| crystal | space group | system | functional | remark | result | lab value |
|---|---|---|---|---|---|---|
| Sn13C | I-4m2 | - | PET-OMat-S (machine-learned potential) | - | polycrystalline shear modulus in the Voigt-Reuss-Hill approximation 19.44 GPa; Hill-averaged Young's modulus 50.11 GPa; elastic constant C11 66.14 GPa; elastic constant C12 21.93 GPa; elastic constant C13 30.85 GPa; elastic constant C33 55.74 GPa | - |
| Ce2Ir3PdSi4 | P-4m2 | - | DFT-HSE06 | - | density of states N(E) averaged over approximately EF ± 0.2 eV 0.441 states/eV per atom; spin polarisation of the electronic states near the Fermi level 0.46 %; largest local magnetic moment (spin contribution) 0.942 μ_B | - |
| potassium tantalum oxide | Pm-3m | - | mBJ+SOC | doubtful | hole effective mass mh* harmonically averaged over directions 1.711 mₑ | - |
| tin(IV) sulfide | Fd-3m | - | DFT-PBEsol | - | electron effective mass m* 0.40 mₑ | - |
| Ba2CoCuN | P4/mmm | - | DFT-r2SCAN | - | average volume per atom 22.9 Å3/atom | - |
| Pd6SbY | P4/mmm | [001] axis strained uniaxially by -1.2% | DFT-PBEsol | - | density of states N(E) averaged over approximately EF ± 0.2 eV 0.368 states/eV per atom; strain energy per atom 0.990 meV atom⁻¹; stress along the uniaxial loading direction (positive for tension) -1.513 GPa | - |
| MoW3S8 | Imm2 | -1.5% uniaxial strain along [100] | r2SCAN+rVV10 | - | calculated band gap 1.07 eV | Mo0.25W0.75S2 (alloy, P63/mmc): band gap = 2.27 eV (1 layer, 300 K, scanning tunnelling spectroscopy) |
| AgAl5BaNi | C2/m | [010] axis strained uniaxially by +1.5% | DFT (LDA) | - | calculated band gap 0.00 eV | - |
| rock-salt ZnO | Fm-3m | - | sX-LDA | - | calculated band gap 3.01 eV | ZnO (adamantine, P63mc): band gap = 3.3 eV (300 K) |
| LiSr4TaNb2O12 | I4/mmm | - | DFT-PBEsol | - | average volume per atom 12.8 Å3/atom | - |
| ZrAu4 | I4/m | -1% biaxial strain in the (001) plane | DFT-HSE06 | - | average volume per atom 17.9 Å3/atom | - |
| CuFe2Rh5 | I4/mmm | - | DFT-PBEsol | - | cell length a 5.311 angstrom; length of lattice vector c 7.313 angstrom; D_calc 11.11 g/cm^3; mean nearest-neighbour (NN) spacing 2.621 angstrom | - |
| Al4Bi3In3P4 | R3m | in the unit cell of In3Al4P4Sb3 | DFT-HSE06 | - | calculated band gap 0.00 eV | - |
| Al3Ga3P4Sb2 | P3m1 | - | DFT-PBEsol | without LO-TO splitting | highest optical phonon frequency at Γ 430 cm-1 | - |
| As2Ga2PSb | P3m1 | in the unit cell of Ga2AlPAs2 | DFT (LDA) | - | density of states N(E) averaged over approximately EF ± 0.4 eV 0.232 states/eV per atom | - |
| chalcopyrite zinc germanium arsenide | - | [100] axis strained uniaxially by +2.4% | DFT-r2SCAN | - | strain energy per atom 3.283 meV atom⁻¹; stress along the uniaxial loading direction (positive for tension) 1.963 GPa | - |